According to r²SCAN, HfTaV$_4$N$_6$ (space group P3m1) has a cell length a of 2.994 Å, a lattice constant c of 14.63 Å, a density of 9.460 g cm⁻³, an average nearest-neighbour interatomic distance of 2.102 Å, a smallest first-neighbour distance of vanadium of 2.059 Å and a distance from vanadium to the furthest atom in its first coordination sphere of 2.103 Å.
According to PBE, AgSnN (space group P6$_3$mc) has a cell length a of 3.306 Å, a lattice constant c of 10.73 Å, a density of 7.865 g cm⁻³ and an average nearest-neighbour interatomic distance of 2.374 Å.
At the PBE+D3(BJ) level, In$_4$AlGaSe$_3$S$_3$ (space group Cm) (biaxially strained by -2% in the (001) plane) shows a cell length a of 11.06 Å, a length of lattice vector b of 3.824 Å, a lattice constant c of 14.39 Å, a density of 5.184 g cm⁻³, an average nearest-neighbour interatomic distance of 2.528 Å and a smallest first-neighbour distance of selenium of 2.636 Å.
At the PBE level, CaSrHf$_2$O$_6$ (space group Pmm2) shows a cell length a of 4.116 Å, a length of lattice vector b of 8.233 Å, a lattice constant c of 4.220 Å, a density of 6.743 g cm⁻³ and an average nearest-neighbour interatomic distance of 2.143 Å.
At the PBEsol level, Ti$_5$Nb$_5$Ge$_6$ (space group Amm2) (under uniaxial strain of +3.6% in the [100] direction) shows a cell length a of 5.451 Å, a length of lattice vector b of 13.04 Å, a lattice constant c of 7.566 Å, a density of 7.036 g cm⁻³, an average nearest-neighbour interatomic distance of 2.591 Å and a smallest first-neighbour distance of germanium of 2.545 Å.
At the PBE level, In2GaAlN4 (space group P3m1) shows a cell length a of 3.370 Å, a lattice constant c of 11.05 Å, a density of 5.841 g cm⁻³ and an average nearest-neighbour interatomic distance of 2.008 Å.
At the PBE level, ZrTaSiGe (space group Pmmm) (at 4 GPa) shows a cell length a of 3.757 Å, a length of lattice vector b of 4.807 Å, a lattice constant c of 7.566 Å, a density of 9.063 g cm⁻³, an average nearest-neighbour interatomic distance of 2.656 Å and a smallest first-neighbour distance of silicon of 2.643 Å.
Experimentally, TaN (P-6m2) has a = 2.934, c = 2.883 Å (powder XRD refinement). Experimentally, TaN (hexagonal) has a density of 14.35 g/cm³ (X-ray). According to PBEsol, θ-TaN has a cell length a of 2.923 Å, a lattice constant c of 2.871 Å, a density of 15.23 g cm⁻³, an average nearest-neighbour interatomic distance of 2.216 Å, a smallest first-neighbour distance of nitrogen of 2.216 Å and a distance from nitrogen to the furthest atom in its first coordination sphere of 2.216 Å.